LiNaTeO4 (space group I-4) | B3LYP | calculated smallest direct gap: 5.096 eV
AgSnGaF6 (space group P312) | HSE | calculated smallest direct gap: 4.645 eV
GaAl3P3As (space group R3m) | vdW-DF3-opt1 | calculated smallest direct gap: 1.669 eV
ThSe2Cl2 (space group C2/m), +3% biaxial strain in (001), no Poisson relaxation | rVV10 | calculated smallest direct gap: 0.835 eV
silver gallium telluride (space group I-42d), -2.25% [110] uniaxial strain | GW (G0W0@HSE06) | calculated smallest direct gap: 1.448 eV [measured: unstrained AgGaTe2 (chalcopyrite, I-42d): band gap 1.32 eV (298 K, direct)]
Sn2GeSi (space group P-4m2), -1.5% biaxial strain in (001), no Poisson relaxation | evGW@r2SCAN | calculated smallest direct gap: 0.922 eV
lutetium(III) selenide (space group P21/m) | HSE | calculated smallest direct gap: 1.706 eV | energy relative to the R-3c structure: 61.33 meV/atom
PbGe3O8 (space group Cmmm), on the lattice of SnGe3O8 | HSE | calculated smallest direct gap: 2.687 eV
ZnAg2GeTe4 (space group I-4) | PBE0 | calculated smallest direct gap: 1.459 eV
HgCd3S2Se2 (space group R3m), shear strain of +1.12% between the [0001] and [11-20] directions | r2SCAN+D3(BJ)-ATM | calculated smallest direct gap: 0.522 eV
Zn3MgO4 (space group P-43m), uniaxial strain ∥ [001]: -4.5%, transverse dimensions constant | r²SCAN | calculated smallest direct gap: 1.862 eV [measured: Zn3MgO4 (alloy, P63mc): band gap 3.83 eV (film, optical absorption)]
Cd4S3Se (space group Amm2) | HSE | calculated smallest direct gap: 1.815 eV
calcium peroxide (space group C2/c), -4.5% biaxial strain in (001), no Poisson relaxation | GW (G0W0@r2SCAN) | calculated smallest direct gap: 6.334 eV
AlIn3As4 (space group R3m) | HSE | calculated smallest direct gap: 0.809 eV
anatase hafnium oxide, -2% [001] uniaxial strain | PBE0 | calculated smallest direct gap: 7.036 eV [measured: unstrained HfO2 (phase not stated): smallest direct gap 5.9 eV]
Cu3RbSe2 (space group P-3m1) | evGW@r2SCAN | calculated smallest direct gap: 2.421 eV
ZnSnF6 (space group R-3), -3% biaxial strain in the (0001) plane | HSE | calculated smallest direct gap: 6.386 eV
aluminum niobate (space group P2/c), biaxial ε_∥ = -1%, (100) plane | evGW0@r2SCAN | calculated smallest direct gap: 5.404 eV
Al3NAs2 (space group I-4m2), +0.75% uniaxial strain along [110] | M06-SX | calculated smallest direct gap: 1.219 eV
Ge2STe (space group Cm), biaxial ε_∥ = +0.5%, (001) plane | mTASK | calculated smallest direct gap: 0.882 eV
KTaF6 (space group Fm-3m), on the lattice of TlTaF6 | HSE | calculated smallest direct gap: 8.664 eV
AuSiAs (space group R3m), -1.5% uniaxial strain along [11-20] | HSE | calculated smallest direct gap: 1.915 eV
Mo3WSSe7 (space group P3m1), pressure: 3 GPa | GW (G0W0@r2SCAN) | calculated smallest direct gap: 1.412 eV
InCdPS (space group R3m), +2.4% [0001] uniaxial strain | r²SCAN | calculated smallest direct gap: 1.002 eV